When NaCl-type NaBr (under an applied pressure of 6 GPa) is calculated with PBEsol+D3(BJ), the volume is 21.0 Å³/atom. Experiment gives NaBr (Fm-3m) at ambient pressure a volume of 26.65 Å³/atom (305 K, diffraction).

We ran r2SCAN on cubic AgGeSb [P2₁3, cubic] and found that its density is 7.289 g/cm³, its mean distance to the nearest neighbour is 2.668 Å, its lattice constant a is 6.507 Å and its mean distance from the Ag site to its 6 nearest neighbours is 2.715 Å.

We ran PBEsol on cubic ZnPtHfMg [F4̄3m, cubic] (biaxial ε∥ = +0.75%, (001) plane) (remark: without LO-TO splitting) and found that its top optical phonon is 275 cm-1.

When tetragonal Rb₂PoI₆ [I4/m, tetragonal] is calculated with PBEsol, the mean electron mass is 0.49 m_e.

When tetragonal AlAuMo [I4mm, tetragonal] (at the lattice parameters of NbAuAl) is calculated with r2SCAN, the mean distance to the nearest neighbour is 2.758 Å and the mean distance from the Mo site to its 12 nearest neighbours is 2.894 Å.

We ran revTPSS on A15 Nb and found that its density of states within about 0.4 eV of the Fermi level is 1.373 states/eV per atom.

When CdGaAsS [R3m] (+2% biaxial strain in the (0001) plane) is calculated with PBEsol, the volume is 24.2 Å³/atom.

We ran r2SCAN on Zr3GeO8 [I-42m] (-2% biaxial strain in the (110) plane) and found that its energy relative to the unstrained cell is 10.48 meV/atom and its mean in-plane stress, positive in tension is -7.851 GPa.

We ran PET-OMat-S (machine-learned potential) on HfNiCuIn [F-43m] (remark: without LO-TO splitting) and found that its top optical phonon is 175 cm-1.

When tetragonal InTlTe₂ [I4̄m2, tetragonal] is calculated with TPSSh, the computed band gap is 0.93 eV. In the lab, InTlTe2 (I4/mcm) shows a band gap of 0.86 eV (indirect).

We ran PBEsol on MgCd4S2Se3 [R3m] (-4.5% uniaxial strain along [0001], other dimensions held) and found that its energy relative to the unstrained cell is 14.52 meV/atom and its uniaxial stress, positive in tension is -3.946 GPa.

When monoclinic GeHfO₃ [P2₁/m, monoclinic] is calculated with r2SCAN, the shear modulus (Hill average) is 53.25 GPa, the Young's modulus (Hill average) is 135.0 GPa, the Poisson's ratio (Hill average) is 0.268, the longitudinal speed of sound in a polycrystal is 4.756 km/s and the transverse speed of sound in a polycrystal is 2.679 km/s.